Simulation summary

CHGNet 0.3.0 (machine-learned potential) gives HgInGa4Se8 [P-42m] (-0.5% biaxial strain in the (001) plane) a V/N of 27 Å^3/atom.
PET-OMat-S (machine-learned potential) predicts that Nb4SiC2P [P-6m2] has a V/N of 14 Å^3/atom.
In the lab, unstrained MoNi4 (I4/m) shows a volume of 11.66 Å³/atom (diffraction). PET-OMAD-S (machine-learned potential) predicts that D1a MoNi4 (-1% isotropic strain within the (110) plane) has a V/N of 11 Å^3/atom.
DFT (PBEsol) gives LiZnSeH [R-3m] a V/N of 16 Å^3/atom.
HSE06+D3 predicts that C12H4P2Se2 [P-1] (under 4 GPa pressure) has a V/N of 12 Å^3/atom.
DFT (r2SCAN) gives Zr2CrMnCo2 [Cmcm] (-1.5% isotropic strain within the (100) plane) (remark: doubtful: it relaxed to a cell whose proportions differ from the given one's by over 8%) a V/N of 15 Å^3/atom.
DFT (PBEsol) predicts that Zr4N3 [Cmmm] (-1.2% isotropic strain within the (001) plane) has a V/N of 13 Å^3/atom.
SevenNet-l3i5 (machine-learned potential) gives VIr7 [P-6m2] a V/N of 14 Å^3/atom.
PET-OMat-S (machine-learned potential) predicts that TaMo2Si3C6 [P3m1] has a V/N of 12 Å^3/atom.
MACE-MPA-0 (machine-learned potential) gives MnNi3Co [I4mm] a V/N of 12 Å^3/atom.
DFT (r2SCAN) gives AuAl8 [I4/mmm] (-0.75% isotropic strain within the (100) plane) a V/N of 16 Å^3/atom.
MEAM (force field) predicts that MnCo2Ni9 [I4/mmm] (ordered I4/mmm structure with 56% unlike-atom pairs) has a V/N of 11 Å^3/atom.